DFT results

In experiments on unstrained SnS2 (P-3m1), the band gap is 2.31 eV. When 2H-tin(IV) sulfide ((0001) biaxial strain, ε = +3%) is calculated with GW (G0W0@PBE), the theoretical band gap is 1.7 eV.
When La2MgGe3Si3 (Amm2) (on the lattice of La2AgGe3Si3) is calculated with DFT (PBEsol), the mean distance to the nearest neighbour is 2.582 Å and the mean distance from the Mg site to its 5 nearest neighbours is 2.574 Å.
When MnTiSr2O6 (Fm-3m, #225) is calculated with hybrid DFT (HSE06) (remark: not the ground state), the largest spin moment on one atom is 2.839 μB.
When AgNi5Na7O10 (Cm, #8) is calculated with PBE+U, the lattice constant a is 8.367 Å, the lattice constant b is 14.00 Å, the lattice constant c is 5.742 Å and the β of the conventional cell is 111.8 °.
In experiments on YAs (Fm-3m), the volume is 24.21 Å³/atom (diffraction). When rocksalt yttrium arsenide is calculated with PET-OMAD-S (machine-learned potential), the volume is 24 Å³ per atom.
We ran DFT (PBEsol) on ordered MgGe0.5Si0.5O3 (Cc, #9) ([010] axis strained uniaxially by +3.6%) and found that its mean electron effective mass is 0.43 electron masses.
When Co2NiMn (P4mm, #99) is calculated with optB88-vdW (remark: doubtful: it includes the strain energy of another functional's geometry), the formation energy is 0.0 eV per atom.
We ran PBE+D3(BJ) on ordered MoS1.25Se0.75 (P3m1, #156) ((0001) biaxial strain, ε = +1%) and found that its volume is 18 Å³ per atom.